Calculated properties

PBEsol+D3(BJ) predicts that ordered Cd0.5Zn0.5S0.5Se0.5 [P3m1] (+1.5% biaxial strain in (0001), no Poisson relaxation) has a directional harmonic mean hole mass ⟨1/m_h*⟩⁻¹ of 0.282 mₑ. DFT (r2SCAN) gives In2SnO5 [Pnma] a directional harmonic mean hole mass ⟨1/m_h*⟩⁻¹ of 1.558 mₑ. DFT (PBEsol) predicts that lithium nitride hydride (Li4NH) [I41/a] (-1% isotropic strain within the (100) plane) (remark: doubtful) has a directional harmonic mean hole mass ⟨1/m_h*⟩⁻¹ of 2.229 mₑ. DFT (r2SCAN) predicts that CaMg2Bi2 [P-3m1] (+3% uniaxial strain along [0001], other dimensions held) has a directional harmonic mean hole mass ⟨1/m_h*⟩⁻¹ of 0.156 mₑ, a strain energy of 5.446 meV atom⁻¹ and a uniaxial stress (tension positive) of 1.934 GPa. Measurements on unstrained CaMg2Bi2 (P-3m1) find a hole mass of 0.46 m_e (single crystal, density-of-states mass from room-temperature Seebeck and Hall data). DFT-LDA gives Li3SrAlTe4 [P-43m] (+2% biaxial strain in the (001) plane, other dimensions held) a directional harmonic mean hole mass ⟨1/m_h*⟩⁻¹ of 0.733 mₑ, a strain energy of 5.574 meV atom⁻¹ and a mean biaxial stress (tension positive) of 1.422 GPa. DFT (PBE) gives wurtzite ZnSe [P63mc] a directional harmonic mean hole mass ⟨1/m_h*⟩⁻¹ of 0.263 mₑ. Experiment gives ZnSe (phase not stated) a hole mass of 0.6 m_e (300 K, zincblende and wurtzite not distinguished). DFT (r2SCAN) predicts that Sc2LuAlO6 [P-6m2] (under 6 GPa) has a directional harmonic mean hole mass ⟨1/m_h*⟩⁻¹ of 1.466 mₑ. DFT-LDA gives SnGe3Se4 [Pm] (+3% biaxial strain in the (001) plane) a directional harmonic mean hole mass ⟨1/m_h*⟩⁻¹ of 0.539 mₑ, a strain energy of 12.40 meV atom⁻¹ and a mean biaxial stress (tension positive) of 2.696 GPa. DFT-LDA predicts that ordered In0.5Ga0.5S [P-6m2] has a directional harmonic mean hole mass ⟨1/m_h*⟩⁻¹ of 0.303 mₑ, a Voigt–Reuss–Hill shear modulus of 20.10 GPa, an E_VRH of 50.79 GPa, an elastic stiffness constant C11 of 99.57 GPa and an elastic stiffness constant C12 of 30.33 GPa. PBEsol+D3 predicts that ordered Mg0.5Cd0.5SnO3 [R3] (-0.5% isotropic strain within the (0001) plane) has a directional harmonic mean hole mass ⟨1/m_h*⟩⁻¹ of 2.128 mₑ. DFT-LDA predicts that BaGeF4 [P4/nmm] has a directional harmonic mean hole mass ⟨1/m_h*⟩⁻¹ of 2.058 mₑ. AM05 gives ordered Cs0.5Rb0.5Br [P4/mmm] (remark: doubtful) a directional harmonic mean hole mass ⟨1/m_h*⟩⁻¹ of 1.532 mₑ.